Within HSE06, Ti2Cd (space group No. 139) is found to have a calculated electronic band gap of 0.00 eV. Within PET-OMat-S (machine-learned potential), Hf4In (space group No. 71) is found to have a compression modulus of 99 GPa. ordered AlGaSe1.5S0.5Te (space group No. 8) (1 + 1 superlattice) was studied in r2SCAN, where its calculated electronic band gap equals 2.01 eV. Within r2SCAN, HfSc2Cu (space group P4/mmm) is found to have a formation enthalpy of -0.09 eV atom⁻¹. ordered Ba0.5Sr0.5AuSi (space group No. 187) (1 + 1 superlattice) was studied in r²SCAN+D3(BJ) (remark: doubtful: it includes the strain energy of another functional's geometry), where its formation enthalpy equals -0.67 eV atom⁻¹. ordered ZrTe0.5Se0.5S (space group No. 6) (1 + 1 superlattice) was studied in r²SCAN+D3(BJ), where its formation enthalpy equals -1.58 eV atom⁻¹. Within r2SCAN, SbRh3 (space group No. 221) is found to have a formation enthalpy of -0.27 eV atom⁻¹. MnPtSe2S2 (space group No. 8) (1 + 1 superlattice) was studied in LDA (remark: doubtful: it relaxed to a cell whose proportions differ from the given one's by over 8%), where its maximum spin magnetic moment on a single atom equals 2.347 μB. Within r2SCAN, NbNiPt (space group No. 47) (1 + 1 superlattice) is found to have a crystal density of 13.30 g/cm^3, a mean nearest-neighbour distance of 2.670 Å, a lattice parameter along the a axis of 2.785 Å, a unit-cell edge length b of 3.741 Å, a c-axis length of 8.310 Å and a mean interatomic distance between platinum and its 12 nearest neighbouring atoms of 2.755 Å. Within SevenNet-0 (machine-learned potential), ordered Ba0.5Sr0.5Cu3Si (space group No. 11) (2 + 2 superlattice) is found to have an atomic volume of 18.5 Å³ per atom. Within GFN1-xTB (tight binding), SiSn (space group F-43m) is found to have a modulus of rigidity (Hill average) of 23.60 GPa, a polycrystalline Young's modulus (Hill) of 63.04 GPa, an elastic tensor component C11 of 85.35 GPa, an elastic tensor component C12 of 53.26 GPa, an elastic tensor component C44 of 30.56 GPa and a polycrystalline Poisson's ratio ν (Hill average) of 0.336. MoIrCo2 (space group No. 40) was studied in r2SCAN, where its atomic volume equals 12.7 Å³ per atom. Within PBEsol, Sr2AlInSn3 (space group No. 8) (1 + 1 superlattice) is found to have a N(E) within ~0.4 eV of EF of 0.409 states/eV per atom. Within r2SCAN, Cs2LaScCd2S6 (space group Amm2) (2 + 2 superlattice) is found to have a formation enthalpy of -1.63 eV atom⁻¹. Li2MnBr2Cl2 (space group Cmmm) (1 + 1 superlattice) was studied in r2SCAN (remark: doubtful), where its me* equals 1.96 m_e. Within r²SCAN+D3(BJ), NbVSe4 (space group No. 160) (1 + 1 superlattice) is found to have a formation enthalpy of -0.89 eV atom⁻¹. Within PBEsol, NbMoAs4 (space group No. 13) (2 + 2 superlattice) is found to have an atomic volume of 17.2 Å³ per atom. A 2D sheet of ZnSnO3 was studied in HSE06+D3(BJ) (remark: doubtful), where its electron affinity (EA) equals 5.89 eV. Within HSE06, ScHf2As (space group Cmcm) is found to have a calculated electronic band gap of 0.00 eV. Fe3Co2Ir2Cu (space group No. 99) (1 + 1 superlattice) was studied in r²SCAN+SOC, where its N(E) within ~0.4 eV of EF equals 0.560 states/eV per atom, its maximum spin magnetic moment on a single atom equals 3.102 μB and its maximum magnitude of the site-projected orbital moment equals 0.065 μB. Within MACE-MPA-0 (machine-learned potential), ordered Sr0.5Ca0.5Pd2Al (space group No. 25) (1 + 1 superlattice) is found to have an atomic volume of 21.7 Å³ per atom. Within r2SCAN, B19 TiAu (space group Pmma) (remark: doubtful) is found to have a formation enthalpy of -0.48 eV atom⁻¹. Cu3Ag3In2 (space group No. 166) (1 + 1 superlattice) was studied in LDA, where its N(E) within ~0.4 eV of EF equals 0.309 states/eV per atom. Experiment gives NbSe2 (P-6m2) a volume of 22.24 Å³/atom (diffraction). Within rev-vdW-DF2, NbSe2 (space group No. 166) is found to have an atomic volume of 22.1 Å³ per atom.